Computed values

We ran optB88-vdW+U+SOC on antiperovskite AlGd$_3$C (-3.6% biaxial strain in the (001) plane) and found that its D(E) averaged from about 0.2 eV below to about 0.2 eV above E$_F$ is 0.502 states/eV per atom, its maximum local spin moment is 6.864 μ_B and its largest absolute orbital contribution to an atom's magnetic moment is 0.006 μ_B.

We ran HSE06 hybrid DFT on orthorhombic Cd$_5$Pt in No. 65 and found that its E$_f$ is -0.18 eV/atom.

We ran PET-MAD-S 1.6 (machine-learned potential) on rhombohedral Zn$_5$Mg$_2$O$_7$ in No. 160 (remark: without LO-TO splitting) and found that its highest-frequency Γ mode without LO–TO splitting is 651 1/cm.

When monoclinic ordered Hf$_{0.5}$Ti$_{1.5}$C in No. 6 is calculated with HSEsol, the D(E) averaged from about 0.2 eV below to about 0.2 eV above E$_F$ is 0.473 states/eV per atom.

We ran PET-OMAD-S (machine-learned potential) on HfZrO4 in Cmmm and found that its volume is 12.5 Å³/atom.

We ran HSE06 hybrid DFT on AlB2-type niobium diboride in No. 191 (+1.6% biaxial strain in the (10-10) plane) and found that its computed VBM–CBM gap is 0.00 eV. Experimentally, unstrained NbB2 (P6/mmm) has a band gap of 0 eV (a metal, no gap).

We ran PET-OMat-S (machine-learned potential) on ScLaSi2 in Amm2 and found that its G$_H$ is 41.32 GPa, its modulus of elasticity (Hill average) is 104.8 GPa, its VRH Poisson's ratio is 0.268, its polycrystalline longitudinal sound velocity is 5.405 km/s, its S-wave velocity of the polycrystalline material is 3.044 km/s and its elastic-constant Debye temperature T$_D$ is 358.0 K.

We ran DFT-LDA on monoclinic Sc$_3$H$_2$FBr$_3$I$_3$ in No. 8 (remark: doubtful: it includes the strain energy of another functional's geometry) and found that its E$_f$ is -1.85 eV/atom.